At the GGA-PBEsol level, manganese diboride [Cmmm] (remark: not the ground state) shows a net moment of 0.6 μB per atom. Experiment gives MnB2 (P6/mmm) a saturation moment per atom of 0.19 μB (per Mn atom, corrected for Mn3B4 impurity).
At the r2SCAN meta-GGA level, magnesium boron nitride [P4/mmm] shows a volume of 11 Å³ per atom. Measurements on Mg3BN3 (P63/mmc) find a volume of 12.46 Å³/atom (diffraction).